First-principles data

crystal & symmetry & case & theory & remark & result & measured \\
\hline
magnesium gallium nitride Mg$_4$Ga$_2$N & I4$_1$/amd & - & PET-MAD-S 1.6 (machine-learned potential) & - & atomic volume 16.1 Å3/atom & - \\
La$_2$AsN & P4/mmm & +2.4% strain along the [110] axis, no transverse cell relaxation & PBEsol & - & E$_{strain}$ 7.292 meV per atom; longitudinal stress in uniaxial tension (+) or compression (−) 3.978 GPa & - \\
C$_{18}$H$_{10}$Cl$_2$N$_2$O$_4$ & P2$_1$/c & - & PET-OMat-S+D3(BJ) (machine-learned potential) & - & atomic volume 10.2 Å3/atom & volume 10.73 Å³/atom (300 K, diffraction) \\
In4SrAs2 & R-3m & on the lattice of Li4SrAs2 & PBEsol & - & electronic density of states near the Fermi level (within about 0.2 eV) 0.628 states/eV per atom & - \\
VPO$_5$ & C2/c & - & HSE06 & - & calculated minimum direct energy gap 2.431 eV; G$_H$ 64.63 GPa; Young's modulus (Voigt–Reuss–Hill average) 158.4 GPa; ΔE (vs. P4/nmm phase) 85.91 meV per atom; Voigt-Reuss-Hill Poisson ratio ν$_{VRH}$ 0.225; longitudinal sound speed in the polycrystalline material 7.325 km/s & - \\
V-Fe compound V$_2$Fe & I4/mmm & - & r²SCAN+SOC & doubtful & electronic density of states near the Fermi level (within about 0.2 eV) 0.596 states/eV per atom; maximum atom-resolved spin moment 2.007 μ_B; maximum absolute m$_{orb}$ over all atomic sites 0.031 μ_B & - \\
Sc$_5$CuSe$_6$S$_2$ & R3m & biaxial ε$_∥$ = -0.5%, (0001) plane & N12-SX & - & calculated minimum direct energy gap 1.867 eV & - \\
MgBePbSiAs$_4$ & C2 & - & PET-MAD-S 1.6+D3(BJ) (machine-learned potential) & - & G$_H$ 33.04 GPa; Young's modulus (Voigt–Reuss–Hill average) 84.06 GPa; Voigt-Reuss-Hill Poisson ratio ν$_{VRH}$ 0.272; longitudinal sound speed in the polycrystalline material 4.550 km/s; aggregate shear-wave velocity V$_S$ 2.546 km/s; Debye temperature from elastic constants 296.1 K & - \\
LiGaGeO4 & I-4 & - & PBEsol & - & CBM effective mass 0.42 m0 & - \\
B2 MnRh & - & ↑↑↓ & PBEsol+SOC & - & total magnetic moment per atom 0.68 μB per atom & - \\
Ga$_5$AlN$_4$Sb$_2$ & P3m1 & - & r²SCAN & - & atomic volume 16.5 Å3/atom & - \\
hafnium tantalum carbide Hf$_3$TaC$_4$ & Pm$\bar{3}$m & - & PBEsol & - & Voigt-Reuss-Hill Poisson ratio ν$_{VRH}$ 0.201; longitudinal sound speed in the polycrystalline material 6.421 km/s; aggregate shear-wave velocity V$_S$ 3.927 km/s; Debye temperature from elastic constants 566.2 K & - \\
Sn$_4$C$_2$TeSe & P$\bar{6}$m2 & P = 9 GPa & r²SCAN+SOC & - & atomic volume 18.6 Å3/atom & - \\
In$_2$Ga$_2$Al$_2$SbN$_5$ & C2 & - & PET-MAD-S 1.6 (machine-learned potential) & - & atomic volume 14.6 Å3/atom & - \\
calcium aluminum sulfide CaAl$_2$S$_4$ & I422 & -0.8% uniaxial strain parallel to [100] & PBEsol & - & c-axis length 5.862 Å; density ρ 2.498 g/cc; average nearest-neighbor distance 2.366 Å; minimum distance from Ca to its nearest neighbors 2.994 Å; d$_{max}$ from Ca to its first coordination shell 3.029 Å; mean lateral strain ε$_{lat}$ 0.229 % & - \\
Nb2CoNiSi2 & R-3m & - & PET-OMat-S (machine-learned potential) & - & atomic volume 15.5 Å3/atom & - \\
Nb-W compound Nb$_{11}$W & Cmmm & - & r²SCAN & - & density ρ 9.373 g/cc; average nearest-neighbor distance 2.829 Å; unit-cell edge length a 4.637 Å; lattice constant b 14.02 Å; c-axis length 6.572 Å; mean distance between the tungsten site and the 8 closest atoms 2.822 Å & - \\
palladium tin arsenide Pd$_5$SnAs$_2$ & Immm & - & MACE-MPA-0 (machine-learned potential) & - & formation energy per atom -0.38 eV per atom & - \\
In$_4$P$_2$BiSb & Pmm2 & -1% uniaxial strain parallel to [100] & MACE-MPA-0+D3(BJ) (machine-learned potential) & - & atomic volume 30.9 Å3/atom & - \\
ZrNbGe2 & P-6m2 & at 5 GPa & WC & - & electronic density of states near the Fermi level (within about 0.2 eV) 0.531 states/eV per atom; avg. Fermi velocity v$_F$ 5.102 10⁵ m/s & - \\
strontium iodide SrI$_2$ & R$\bar{3}$m & - & HSE06+D3 & - & calculated VBM–CBM gap 4.81 eV & - \\
C$_{10}$H$_8$I$_2$N$_2$Pt & C2/c & - & rVV10 & - & formation energy per atom -0.14 eV per atom & - \\
magnesium zinc oxide MgZnO$_2$ & I$\bar{4}$2d & biaxial ε$_∥$ = -0.75%, (001) plane & PBEsol & - & calculated VBM–CBM gap 1.98 eV & MgZnO2 (alloy, P63mc): band gap 4.5 eV (film) \\
ZrNb3Se8 & R-3m & - & SevenNet-l3i5 (machine-learned potential) & doubtful: it includes the strain energy of another functional's geometry & formation energy per atom -0.91 eV per atom & - \\
Mo-Ni-Ag-Al compound MoNiAg$_2$Al$_6$ & Amm2 & - & HSE06 & doubtful: it includes the strain energy of another functional's geometry & formation energy per atom -0.13 eV per atom & - \\
Ce-Y-Li-In compound CeYLi$_4$In$_2$ & P4/mmm & at the lattice parameters of CeYAg$_4$In$_2$ & PBEsol & - & average nearest-neighbor distance 3.002 Å; mean distance between the lithium site and the 14 closest atoms 3.205 Å & - \\
titanium tantalum tungsten sulfide TiTa$_2$WS$_8$ & P2/m & - & r²SCAN+D3(BJ) & - & atomic volume 18.9 Å3/atom & - \\
Zr-Rh-Ga compound Zr$_4$RhGa & P4/mcc & - & r²SCAN & - & electronic density of states near the Fermi level (within about 0.4 eV) 1.153 states/eV per atom & - \\
Hf2RePt & P4/mmm & - & PBEsol & - & lowest ω$_{opt}$(Γ) (< 0 if imaginary) 99.91 cm-1 & - \\
Ca2Fe2N3 & C2/m & - & PET-OMat-S (machine-learned potential) & - & formation energy per atom -0.59 eV per atom & - \\
Ge$_3$Si$_3$N$_8$ & R3 & biaxial ε$_∥$ = +0.75%, (0001) plane & PBEsol & - & strain component in the direction normal to (0001) -0.361 % & - \\
CsMoSO$_6$ & P312 & - & HSE06 & doubtful: it includes the strain energy of another functional's geometry & formation energy per atom -1.47 eV per atom & - \\